* moly disilicide [P6$_2$22], same cell size and shape as CrSi$_2$: PBEsol+DMFT largest local d moment surviving at long times in the paramagnet 0.000 Bohr magnetons, largest instantaneous d-shell magnetic moment 1.636 Bohr magnetons
* Dy$_2$AsO$_2$ [I4/mmm]: SevenNet-l3i5 (machine-learned potential) lowest optical-branch frequency at the BZ center (negative for an imaginary mode) 59.76 1/cm
* Hg$_7$S$_3$Te$_4$ [Imm2]: r²SCAN+rVV10 (remark: doubtful: it includes the strain energy of another functional's geometry) heat of formation -0.17 eV atom⁻¹
* Ir$_2$CuAl [Fm-3m]: MACE-MPA-0 (machine-learned potential) atomic volume 13.4 Å3/atom
* indium sesquioxide [C2/m], same cell size and shape as Sc$_2$O$_3$: GW (G0W0 from PBEsol) computed lowest direct band-gap energy E$_{dir}$ 2.560 eV; vs measured: unstrained In2O3 (cubic, Ia-3): band gap 2.8 eV
* CuTl3Sb2Te2 [P-4m2], on the lattice of CuIn3Sb2Te2: HSE06 computed band-gap energy 0.00 eV
* Ga$_3$AlAs$_3$N [R3m]: TASK density of states within about 0.2 eV of the Fermi energy 0.043 states/eV per atom
* rubidium tellurite [P321]: HISS atomic volume 23.0 Å3/atom; vs measured: Rb2TeO3 (C2/m): volume 22.73 Å³/atom (diffraction)